crystal	space group	system	experiment	functional	remark	result
TiPd5Cu2	I4/mmm, tetragonal	(100) slab, 3.9 Å film	-	PBEsol	doubtful	electronic density of states near the Fermi level (within about 0.2 eV) 0.296 states/eV per atom
MgZr3Pd12	P4/mmm, tetragonal	neutral C at an interstitial site (C_i), 32-atom cell, from the pure elements	-	PET-OMat-S (machine-learned potential)	-	defect formation enthalpy ΔHf 2.34 eV
NbAu2	Cmcm, orthorhombic	(001) slab, 4.8 Å film	-	r²SCAN+SOC	-	electronic density of states near the Fermi level (within about 0.2 eV) 0.378 states/eV per atom
SrLu2O4	Cmcm, orthorhombic	neutral Kr at an interstitial site (Kr_i), 28-atom cell	-	PBEsol	-	computed largest energy gap near the Fermi level 2.125 eV; computed energy of the lowest unoccupied state relative to the highest occupied state 2.125 eV
Y6SiC2I6	C2/m, monoclinic	-	-	HSE06+D3(BJ)	doubtful: it includes the strain energy of another functional's geometry	mixing enthalpy with respect to R-3m Y2CI2 and R-3m Y2SiI2 26.57 meV/atom
Ga3PAs2	Cc	(010) surface, 11.8 Å film	-	TASK	-	electron affinity χ 3.56 eV
CrIr	Pmma, orthorhombic	(100) slab, 12.5 Å film	-	HSE06	-	electronic density of states near the Fermi level (within about 0.2 eV) 0.566 states/eV per atom
ZrTiNbN3	C2/c, monoclinic	-	-	SevenNet-0 (machine-learned potential)	without LO-TO splitting	maximum zone-center phonon frequency (no LO-TO splitting) 524 cm-1
CrRhAs	P-62m, hexagonal	(10-10) slab, 22.1 Å film	-	r2SCAN	not the ground state	E_vac − EF 4.25 eV
gamma-GaSe	R3m	Cr substituting for Ga (site 1 of 2), 1 in 14	undoped GaSe (R3m): band gap 2.0 eV	DD-r²SCANH	doubtful: the moment doesn't fit the electron count, so bands are partly filled on this k-mesh	computed largest energy gap near the Fermi level 0.712 eV; computed energy of the lowest unoccupied state relative to the highest occupied state 0.000 eV; total magnetization of the cell 3.25 Bohr magnetons; maximum atom-resolved spin moment 3.419 Bohr magnetons
Sr2ZnTeO6	C2/m	Sb substituting for Zn, 1 in 4	undoped Sr2ZnTeO6 (C2/m): band gap 4.14 eV (powder, 298 K, diffuse reflectance)	r2SCAN	-	computed largest energy gap near the Fermi level 0.971 eV; computed energy of the lowest unoccupied state relative to the highest occupied state 0.000 eV
Sr2LaCoMnO7	I4mm, tetragonal	neutral Sr vacancy (V_Sr) (9-fold site), 48-atom cell, from the pure elements	-	HSE06	doubtful: it includes the strain energy of another functional's geometry	defect formation enthalpy ΔHf 8.20 eV
cubic BaSnO3	Pm-3m	-	-	optB88-vdW	-	computed energy of the lowest unoccupied state relative to the highest occupied state 0.085 eV
CdInPS	R3m, rhombohedral	Au-on-Cd substitution (Au_Cd), 1 in 7	-	PBEsol	doubtful	total magnetization of the cell 0.141 Bohr magnetons; maximum atom-resolved spin moment 0.024 Bohr magnetons
Mn2TiS4	C2/m	-	-	PBEsol+DMFT	-	long-time d-shell moment in the paramagnet (maximum over sites) 3.006 Bohr magnetons; max. d-shell μ_inst 3.313 Bohr magnetons
La2Rh2Ga	Cmce	(110) surface, 7.6 Å film	-	r²SCAN+SOC	doubtful: it includes the strain energy of another functional's geometry	γ_surf 1.13 J/m2